When ScYN2 (P4/mmm) is calculated with DFT-LDA, the K_0 is 196 GPa.

We ran MACE-MPA-0 (machine-learned potential) on TiSiO4 (F-43m) (on the lattice of GeSiO4) and found that its K_0 is 149 GPa.

Experimentally, ZrN (Fm-3m) has a bulk modulus of 216 GPa (single crystal, from measured single-crystal elastic constants). When rock-salt ZrN (Fm-3m) is calculated with DFT (PBE), the K_0 is 254 GPa.

When Be12Pt (I4/mmm) is calculated with DFT (PBE), the K_0 is 134 GPa.

When Ge11Sn (P3m1) is calculated with GFN1-xTB (tight binding), the K_0 is 68 GPa.

We ran r2SCAN+D3(BJ)-ATM on LiAuO (I4/mmm) and found that its K_0 is 82 GPa.

We ran PET-OMAD-S (machine-learned potential) on Li3La (P4/mmm) (remark: doubtful: the cell is unstable against strain in DFT) and found that its K_0 is 51 GPa.

As measured, ZnO (wurtzite, P63mc) has a bulk modulus of 142.4 GPa. When ZnO (F-43m) is calculated with r2SCAN meta-GGA, the K_0 is 153 GPa.

When Y3AlP4 (Pm-3m) is calculated with DFT (PBEsol), the K_0 is 88 GPa.

As measured, PbZr0.5Ti0.5O3 (alloy) has a bulk modulus of 76 GPa (ceramic, sample possibly porous). When Pb2ZrTiO6 (Cm) is calculated with DFT (PBEsol), the K_0 is 117 GPa.

We ran SevenNet-0 (machine-learned potential) on NaMgPt4 (P-6) and found that its K_0 is 137 GPa.

In experiments on Rh (Fm-3m), the bulk modulus is 270.4 GPa (298 K, isothermal). We ran DFT (PBE) on Rh (Fm-3m) and found that its K_0 is 258 GPa.